{"formula": "rhombohedral Ge2SiAs", "sg": "R-3m, rhombohedral", "xc": "Boltzmann equation in r2SCAN+D4", "share of the lattice thermal conductivity that is tunnelling between modes at 300 K by the Boltzmann equation in r2SCAN [%]": 0.41, "mean lattice thermal conductivity at 300 K by the Boltzmann equation in r2SCAN [W/(m K)]": 32.07, "mean width of the phonons, as a share of their frequency, in r2SCAN with dispersion forces at 300 K [%]": 0.4, "lattice thermal conductivity in r2SCAN with dispersion forces at 300 K in the worst direction [W/(m K)]": 3.64, "ratio of the best direction's lattice thermal conductivity to the worst's at 300 K by the Boltzmann equation in r2SCAN": 12.71}
{"formula": "hexagonal Ba3Sn3Si2O13", "sg": "P-62m, hexagonal", "xc": "r²SCAN", "energy of formation [eV per atom]": -2.61}
{"formula": "hexagonal HfIr3B4", "sg": "P6_3/m, hexagonal", "xc": "r2SCAN, with independent particles", "film's extinction coefficient k at 193 nm": 2.06, "film's refractive index n at 193 nm": 2.12, "thickness for an optical density of 3 at 193 nm [nm]": 51}
{"formula": "CuCdAlTe3", "sg": "Cm", "xc": "Boltzmann equation in r2SCAN+rVV10", "share of the lattice thermal conductivity that is tunnelling between modes at 300 K by the Boltzmann equation in r2SCAN [%]": 0.98, "ratio of the best direction's lattice thermal conductivity to the worst's at 300 K by the Boltzmann equation in r2SCAN": 1.27, "lattice thermal conductivity in its worst direction at 300 K by the Boltzmann equation in r2SCAN [W/(m K)]": 5.00, "mean width of the phonons, as a share of their frequency, at 300 K by the Boltzmann equation in r2SCAN [%]": 1.46, "mean lattice thermal conductivity in r2SCAN with dispersion forces at 300 K [W/(m K)]": 5.5}
{"formula": "Sr3BN3", "sg": "P4/mmm", "case": "temperature: 300", "xc": "derived from AMSET without the carriers' screening of phonons (r2SCAN's bands fitted to HSE06's, with spin-orbit coupling), and from the phonons' Boltzmann equation (r2SCAN)", "peak figure of merit with electrons at 900 K for the lattice scaled from 300 K": 0.14}
{"formula": "cubic CsRbTlAsTe3(100) surface", "sg": "P2_13, cubic", "xc": "r2SCAN+rVV10", "surface energy [J/m²]": 0.26}
{"formula": "marcasite FeTe2", "sg": "Pnnm", "xc": "r²SCAN", "shear modulus [GPa]": 80, "Young's modulus [GPa]": 188}
{"formula": "Cu3Au-type PdCu3", "xc": "GGA-PBEsol", "density [g/cm³]": 10.11, "energy above competing phases [meV/atom]": -11, "states at Fermi level [per eV per atom]": 0.40}
{"formula": "Bi3Sb4", "sg": "R-3m", "case": "(10-14) surface", "xc": "r2SCAN+D4", "work function [eV]": 4.24}
{"formula": "trigonal Sc2Ge2SeS4(0001) surface", "sg": "P-3m1, trigonal", "xc": "r²SCAN", "ionization potential [eV]": 6.06}
{"formula": "rhombohedral KSnS2", "sg": "R-3m, rhombohedral", "xc": "r²SCAN", "volume [Å³ per atom]": 25.5, "experimental value": "volume = 24.89 Å³/atom (diffraction)"}
{"formula": "rhombohedral SrPb2Ge2O7", "sg": "R-3c, rhombohedral", "xc": "r²SCAN", "bulk modulus [GPa]": 43}
{"formula": "LaHfZr4GeNbO16", "sg": "P21", "xc": "r²SCAN", "volume [Å³ per atom]": 11.8}
{"formula": "orthorhombic V2MnFe6Al3", "sg": "Immm, orthorhombic", "xc": "r²SCAN", "volume [Å³ per atom]": 11.3}
{"formula": "Ca2Tm6CP6", "sg": "Fm-3m", "xc": "r²SCAN", "density [g/cm³]": 6.16, "energy above competing phases [meV/atom]": 192, "states at Fermi level [per eV per atom]": 0.14}
{"formula": "monoclinic Bi4InS7", "sg": "Cm, monoclinic", "xc": "r2SCAN+rVV10", "volume [Å³ per atom]": 24.7}
{"formula": "rhombohedral Sc2O3", "sg": "R-3c, rhombohedral", "case": "temperature: 300", "xc": "Boltzmann equation in r2SCAN", "mean lattice thermal conductivity at 300 K by the Boltzmann equation in r2SCAN [W/(m K)]": 15.77, "lattice thermal conductivity in r2SCAN at 300 K in the worst direction [W/(m K)]": 15.7, "ratio of the best direction's lattice thermal conductivity to the worst's at 300 K by the Boltzmann equation in r2SCAN": 1.01, "mean width of the phonons, as a share of their frequency, at 300 K by the Boltzmann equation in r2SCAN [%]": 1.40, "share of the lattice thermal conductivity that is tunnelling between modes at 300 K by the Boltzmann equation in r2SCAN [%]": 3.00, "experimental value": "Sc2O3 (bixbyite, Ia-3): thermal conductivity = 16.5 W/(m K) (303 K, undoped)"}
{"formula": "Rb2InAlSn4", "sg": "P21", "xc": "HSE", "calculated least direct gap [eV]": 1.03}
{"formula": "tetragonal LiNiPdSb", "sg": "P4/nmm, tetragonal", "xc": "isotropic Eliashberg theory in r2SCAN", "superconducting temperature by isotropic Eliashberg theory in r2SCAN [K]": 1.2}
{"formula": "Cs2ZnAlAs2Br", "sg": "I-4m2", "case": "temperature: 300, mass of: Br, mass: 127.0", "xc": "Boltzmann equation in r2SCAN, with Br's mass set to 127", "share of the lattice thermal conductivity that is tunnelling between modes at 300 K by the Boltzmann equation in r2SCAN, with one element's mass changed [%]": 6.00, "share of the heat-carrying phonons' scattering that is by four-phonon collisions at 300 K by the Boltzmann equation in r2SCAN, with one element's mass changed [%]": 21.5, "free path beyond which half of the heat is carried at 300 K by the Boltzmann equation in r2SCAN, with one element's mass changed [nm]": 7.2, "lattice thermal conductivity along a at 300 K by the Boltzmann equation in r2SCAN, with one element's mass changed [W/(m K)]": 1.99, "lattice thermal conductivity along b at 300 K by the Boltzmann equation in r2SCAN, with one element's mass changed [W/(m K)]": 1.99, "lattice thermal conductivity along c at 300 K by the Boltzmann equation in r2SCAN, with one element's mass changed [W/(m K)]": 0.62}
{"formula": "Ti3O5", "sg": "Cc", "xc": "r2SCAN+U with independent particles and r2SCAN+U's gap", "spread of the onset of absorption between polarisations [eV]": 0.09, "electronic permittivity by independent particles": 7.34, "absorption coefficient at 589 nm [per μm]": 8.51, "limiting solar efficiency of a film 30 nm thick [%]": 12.7}
{"formula": "tetragonal AcVO4", "sg": "I4_1/a, tetragonal", "xc": "r²SCAN", "lattice thermal conductivity along a at 600 K by the Boltzmann equation in r2SCAN [W/(m K)]": 2.34, "lattice thermal conductivity along b at 600 K by the Boltzmann equation in r2SCAN [W/(m K)]": 2.34, "lattice thermal conductivity along c at 600 K by the Boltzmann equation in r2SCAN [W/(m K)]": 1.84, "free path beyond which half of the heat is carried at 600 K by the Boltzmann equation in r2SCAN [nm]": 10.5, "mean lattice thermal conductivity with one isotope of each element at 600 K by the Boltzmann equation in r2SCAN [W/(m K)]": 2.18, "share of the heat-carrying phonons' scattering that is by four-phonon collisions at 600 K by the Boltzmann equation in r2SCAN [%]": 12.0}
{"formula": "BiMnGaO5", "sg": "Pbam", "xc": "Boltzmann equation in r2SCAN+U", "remark": "without scattering by spins", "ratio of the best direction's lattice thermal conductivity to the worst's at 300 K by the Boltzmann equation in r2SCAN+U": 1.29, "lattice thermal conductivity in its worst direction at 300 K by the Boltzmann equation in r2SCAN+U [W/(m K)]": 4.19, "mean lattice thermal conductivity in r2SCAN+U at 300 K [W/(m K)]": 4.93}
{"formula": "TlBiTi2O6", "sg": "R3m", "case": "(11-20) surface", "xc": "r²SCAN", "ionization potential [eV]": 4.79}
{"formula": "orthorhombic Mo2MnFeB3", "sg": "Cmcm, orthorhombic", "xc": "r²SCAN", "largest atomic moment [μB]": 2.61, "magnetisation [T]": 0.03, "size of the spin polarisation at Fermi level [%]": 4, "lead of parallel spins over the best other order [meV per magnetic atom]": -115}
{"formula": "orthorhombic MgAlAsSe", "sg": "Pmm2, orthorhombic", "xc": "HSE", "calculated least direct gap [eV]": 2.40, "calculated band gap with spin-orbit coupling [eV]": 2.34, "density [g/cm³]": 3.47, "energy above competing phases [meV/atom]": 30}
{"formula": "trigonal Na2CrO2", "sg": "P-3m1, trigonal", "xc": "r²SCAN", "volume [Å³ per atom]": 13.4}
{"formula": "MgInAlS4", "sg": "I-4", "xc": "r²SCAN", "volume [Å³ per atom]": 23.6}
{"formula": "tetragonal RbMnP", "sg": "P4/nmm, tetragonal", "xc": "Boltzmann equation in r2SCAN+rVV10", "remark": "without scattering by spins", "lattice thermal conductivity in r2SCAN with dispersion forces at 300 K in the worst direction [W/(m K)]": 1.82, "mean lattice thermal conductivity at 300 K by the Boltzmann equation in r2SCAN [W/(m K)]": 5.86}
{"formula": "cubic ZnHfF6", "sg": "Fm-3m, cubic", "xc": "PBE0", "energy of formation [eV per atom]": -3.43}
{"formula": "triclinic Ca4CrTiV2O12", "sg": "P-1, triclinic", "xc": "HSE06, on the structure from r2SCAN+U, of the electrons alone, at long wavelengths", "refractive index": 2.381, "birefringence": 0.036}
{"formula": "RhIrSe3", "sg": "P21/c", "xc": "r2SCAN+rVV10", "volume [Å³ per atom]": 18.5}